First-principles data

Crystal & Symmetry & Case & Theory & Remark & Result & measured \\
\hline
NbSi2C3 & I-4m2 & - & SevenNet-l3i5 (machine-learned potential) & - & formation energy per atom 0.0 eV atom⁻¹ & - \\
Ba2 O1 P2 Sr2 & I4/mmm, #139 & - & r²SCAN & - & min. optical phonon freq. at Γ (imag. as negative) 55.32 cm-1 & - \\
zircon-type ScVO4 & I41/amd & at 6 GPa & HSE06 & - & calculated direct gap Eg,dir 4.212 eV & ScVO4 (I41/amd) at ambient pressure: optical gap 3.49 eV (77 K, lowest band of the luminescence excitation spectrum) \\
Al2 C1 Mo2 & P63/mmc, #194 & - & PET-OMAD-S (machine-learned potential) & without LO-TO splitting & highest optical phonon frequency at Γ 666 cm-1 & - \\
Y3Sb2Se & C2/m & - & HSE06 & - & calculated bandgap energy 0.0 eV & - \\
Br5 Fr4 I1 K2 & Cm, #8 & - & r²SCAN & - & volume per atom 48 Å³/atom & - \\
La2 Li1 O2 S4 Ta1 & P1, #1 & - & r²SCAN & - & calculated direct gap Eg,dir 2.048 eV & - \\
ordered In0.25Ga0.75P & Pm, #6 & at 3 GPa & PET-OMat-S (machine-learned potential) & - & volume per atom 21 Å³/atom & - \\
Mg1 N1 V3 & Pm-3m, #221 & - & SevenNet-0 (machine-learned potential) & - & speed of sound (longitudinal, polycrystalline) 8.030 km s⁻¹; polycrystalline transverse sound velocity 3.612 km s⁻¹; elastic-constant Debye temperature TD 524.1 K & - \\
Al1 Ga1 In2 Se6 & P1, #1 & - & HSE06 & - & calculated bandgap energy 1.9 eV & - \\
Al3 As1 Ga2 P4 & Imm2, #44 & +2.4% biaxial strain in the (010) plane, other dimensions held & r²SCAN & without LO-TO splitting & highest optical phonon frequency at Γ 448 cm-1 & - \\
Au1 Cu1 Mg1 Ti1 & F-43m, #216 & - & PBEsol & - & DOS within ~0.2 eV of EF 0.564 states/eV per atom; average vF 3.653 10⁵ m/s; Hill shear modulus 47.82 GPa; isotropic Young's modulus in the Voigt–Reuss–Hill (VRH) scheme 127.1 GPa; C11 150.4 GPa; C12 109.9 GPa & - \\